Calculated properties

According to HSE06, Mg3 S4 Sn1 [P4/mmm, No. 123] (remark: without LO-TO splitting) has a highest phonon wavenumber at q = 0 (without LO–TO splitting) of 318 cm⁻¹.

According to HSE06, Hg3 Mg2 S4 Se1 [R3m, No. 160] (remark: without LO-TO splitting) has a highest phonon wavenumber at q = 0 (without LO–TO splitting) of 364 cm⁻¹.

At the PBEsol level, Al2 Cu2 S2 Se1 Te1 [P1, No. 1] (remark: without LO-TO splitting) shows a highest phonon wavenumber at q = 0 (without LO–TO splitting) of 416 cm⁻¹.

According to r2SCAN, Cs2TlInI4 [P2/m] (remark: without LO-TO splitting) has a highest phonon wavenumber at q = 0 (without LO–TO splitting) of 69 cm⁻¹.

At the SevenNet-l3i5 (machine-learned potential) level, Ag1 Al2 Au2 Mg1 [P-3m1, No. 164] (remark: without LO-TO splitting) shows a highest phonon wavenumber at q = 0 (without LO–TO splitting) of 225 cm⁻¹.

According to PET-OMat-S (machine-learned potential), KTlTeSe4 [Cm] (remark: without LO-TO splitting) has a highest phonon wavenumber at q = 0 (without LO–TO splitting) of 238 cm⁻¹.

According to PET-MAD-S 1.6 (machine-learned potential), Ge1 Li2 S4 Zn1 [I-42m, No. 121] (remark: without LO-TO splitting) has a highest phonon wavenumber at q = 0 (without LO–TO splitting) of 415 cm⁻¹.

According to r2SCAN, Sn4SSeTe2 [R-3m] (on the lattice of Pb4SSeTe2) (remark: without LO-TO splitting) has a highest phonon wavenumber at q = 0 (without LO–TO splitting) of 170 cm⁻¹.

According to MACE-MPA-0 (machine-learned potential), Ta2V3CN4 [P3m1] (remark: without LO-TO splitting) has a highest phonon wavenumber at q = 0 (without LO–TO splitting) of 490 cm⁻¹.

At the PET-MAD-S 1.6 (machine-learned potential) level, molybdenum dinitride [P-6m2, No. 187] (-1% (0001) biaxial strain) (remark: without LO-TO splitting) shows a highest phonon wavenumber at q = 0 (without LO–TO splitting) of 1362 cm⁻¹.

According to r2SCAN, Be2PN3 [Cmc21] (remark: without LO-TO splitting) has a highest phonon wavenumber at q = 0 (without LO–TO splitting) of 1026 cm⁻¹.

According to PBEsol, In4GaSb5 [Imm2] (remark: without LO-TO splitting) has a highest phonon wavenumber at q = 0 (without LO–TO splitting) of 201 cm⁻¹.

According to PET-OMat-S (machine-learned potential), Al3 Ni2 V1 [P4/mmm, No. 123] (remark: without LO-TO splitting) has a highest phonon wavenumber at q = 0 (without LO–TO splitting) of 339 cm⁻¹.

According to HISS, Pt2Mo-type VNi2 (remark: without LO-TO splitting) has a highest phonon wavenumber at q = 0 (without LO–TO splitting) of 296 cm⁻¹.

According to optB88-vdW, RuCuAl2 [Fm-3m] (remark: without LO-TO splitting) has a highest phonon wavenumber at q = 0 (without LO–TO splitting) of 318 cm⁻¹.

At the r2SCAN level, CaB2Se4 [Cccm] (remark: without LO-TO splitting) shows a highest phonon wavenumber at q = 0 (without LO–TO splitting) of 723 cm⁻¹.

According to SevenNet-l3i5 (machine-learned potential), Ga1 In3 P1 Sb3 [Pm, No. 6] (+4.5% [001]/[010] shear strain) (remark: without LO-TO splitting) has a highest phonon wavenumber at q = 0 (without LO–TO splitting) of 295 cm⁻¹.

At the r2SCAN level, wurtzite-derived Zn2PN3 (+1% uniaxial deformation along [100]) (remark: without LO-TO splitting) shows a highest phonon wavenumber at q = 0 (without LO–TO splitting) of 984 cm⁻¹.

According to PBEsol, corundum-type diindium trisulfide (-3% (11-20) biaxial strain) (remark: without LO-TO splitting) has a highest phonon wavenumber at q = 0 (without LO–TO splitting) of 355 cm⁻¹. In experiments on unstrained In2S3 (beta, I41/amd), the highest zone-centre phonon is 368 cm⁻¹ (300 K, Raman).

At the MACE-MPA-0 (machine-learned potential) level, Ir1 Mo1 Pt1 Ta1 [Pmmm, No. 47] (remark: without LO-TO splitting) shows a highest phonon wavenumber at q = 0 (without LO–TO splitting) of 174 cm⁻¹.

At the vdW-DF2 level, Ag1 Au2 Zn1 [P4/mmm, No. 123] (6 GPa) (remark: without LO-TO splitting) shows a highest phonon wavenumber at q = 0 (without LO–TO splitting) of 179 cm⁻¹.

According to HSE06, K2 Li2 O4 Th1 [C2/m, No. 12] (remark: without LO-TO splitting) has a highest phonon wavenumber at q = 0 (without LO–TO splitting) of 581 cm⁻¹.

According to PET-OMat-S (machine-learned potential), SrCaO4 [C2] (-3% biaxial strain in the (001) plane) (remark: without LO-TO splitting) has a highest phonon wavenumber at q = 0 (without LO–TO splitting) of 862 cm⁻¹.

At the PBEsol level, Al1 Ga1 P2 [P-4m2, No. 115] (+0.5% (001) biaxial strain) (remark: without LO-TO splitting) shows a highest phonon wavenumber at q = 0 (without LO–TO splitting) of 432 cm⁻¹.

According to rVV10, vanadium(IV) oxide [P63/mmc, No. 194] (remark: without LO-TO splitting) has a highest phonon wavenumber at q = 0 (without LO–TO splitting) of 715 cm⁻¹. In the lab, VO2 (low-temperature phase, P21/c) shows a highest zone-centre phonon of 710 cm⁻¹ (infrared-active, E perpendicular to a_m, infrared spectroscopy).

At the r2SCAN level, Al1 As2 In3 Sb2 [C2, No. 5] (1 GPa) (remark: without LO-TO splitting) shows a highest phonon wavenumber at q = 0 (without LO–TO splitting) of 341 cm⁻¹.

At the PET-OMAD-S (machine-learned potential) level, Ba2 Ge1 Si3 Sr2 Zn4 [I4mm, No. 107] (remark: without LO-TO splitting) shows a highest phonon wavenumber at q = 0 (without LO–TO splitting) of 264 cm⁻¹.

According to MACE-MPA-0 (machine-learned potential), Cd1 Co2 P2 [I4/mmm, No. 139] (+1.5% (100) biaxial strain) (remark: without LO-TO splitting) has a highest phonon wavenumber at q = 0 (without LO–TO splitting) of 375 cm⁻¹.

According to HSE06, Al4 Ru5 W1 [P4/mmm, No. 123] (remark: without LO-TO splitting) has a highest phonon wavenumber at q = 0 (without LO–TO splitting) of 358 cm⁻¹.

At the HSE06 level, Li2 Na1 Sb1 [Fm-3m, No. 225] (remark: without LO-TO splitting) shows a highest phonon wavenumber at q = 0 (without LO–TO splitting) of 303 cm⁻¹.

At the PBEsol level, BaCuSeF [P4/nmm] (remark: without LO-TO splitting) shows a highest phonon wavenumber at q = 0 (without LO–TO splitting) of 275 cm⁻¹.

According to r2SCAN, Hf1 In4 O8 [C2/m, No. 12] (remark: without LO-TO splitting) has a highest phonon wavenumber at q = 0 (without LO–TO splitting) of 739 cm⁻¹.